DFT results

(100) ordered Sn0.5Si0.5O2 surface (#4), thickness t = 9.3 Å by HSE06@PBE → computed minimum direct band gap 4.266 eV
ordered Ga0.5Al0.375In0.125P (#6) by PBE (remark: doubtful: it includes the strain energy of another functional's geometry) → alloy formation enthalpy from the Pm parent compounds GaAlP2 and GaInP2 3.641 meV atom⁻¹
Ga2CS (#160) by PET-OMAD-S (machine-learned potential) → atomic volume 15.8 Å^3/atom
(110) TiPdZn2 surface (#123), thickness t = 6.4 Å by PBE → DOS near EF (about ±0.2 eV) 0.823 states/eV per atom
tungsten disulfide (#194), nanosheet, 1 ML by PBE (remark: doubtful: it includes the strain energy of another functional's geometry) → formation energy per atom -0.84 eV/atom
Mg2SnSiN4 (Pc) by MACE-MPA-0 (machine-learned potential) → atomic volume 12.6 Å^3/atom
GeSi2 (#8) by PBEsol → a 14.48 angstrom, cell parameter along the b axis 3.890 angstrom, unit-cell parameter c 9.293 angstrom
body-centered cubic lithium by PBE → atomic volume 20.3 Å^3/atom; vs experiment: volume = 21.05 Å³/atom (20 K, diffraction)
NaO3Cl (P21/m) by PBEsol → a 4.174 angstrom, cell parameter along the b axis 5.366 angstrom, unit-cell parameter c 6.463 angstrom, mass density 2.538 g cm⁻³, average nearest-neighbour interatomic distance 1.689 angstrom, angle between the a and c axes of the conventional cell 105.9 deg; vs experiment: NaO3Cl (FeSi type, P213): density = 2.49 g/cm³
YPb3 (#221) by r²SCAN → computed energy band gap 0.00 eV; vs experiment: band gap = 0 eV (L1_2, a metal, no gap)
(11-20) Hf2CH surface (#166), thickness t = 4.9 Å by PBEsol → film thickness (nucleus to nucleus) 3.219 angstrom, shortest interatomic distance d_min 2.091 angstrom
Cu2O (P42/nnm), F substituting for O, under +0.8% of biaxial strain in the (001) plane, 1 in 8 by SevenNet-0 (machine-learned potential) → substitutional energy 0.29 eV